Calculated properties

## ZrB12 [Fm-3m, no. 225]
optB86b-vdW results
volume: 7.8 Å³/atom
experimental value: volume = 7.82 Å³/atom (293 K, diffraction)

## UB2 [P6/mmm, no. 191]
r²SCAN results
volume: 11.1 Å³/atom
experimental value: volume = 11.28 Å³/atom (diffraction)

## t-Na3SbS4
r2SCAN0 results
volume: 23.2 Å³/atom
experimental value: volume = 23.39 Å³/atom (diffraction)

## B1 HfC
vdW-DF2 results
volume: 13.2 Å³/atom

## InHf2C MAX phase
AM05 results
volume: 17.2 Å³/atom

## antifluorite Rb2O [Fm-3m]
revPBE results
volume: 28.8 Å³/atom
experimental value: volume = 25.52 Å³/atom (diffraction)

## Fe2MgO4 [Imma, no. 74]
optB86b-vdW results
volume: 10.3 Å³/atom
experimental value: Fe2MgO4 (P4122): volume = 9.98 Å³/atom (diffraction)

## Al20V2La [Fd-3m, no. 227]
vdW-DF3-opt2 results
volume: 16.7 Å³/atom
experimental value: volume = 16.99 Å³/atom (diffraction)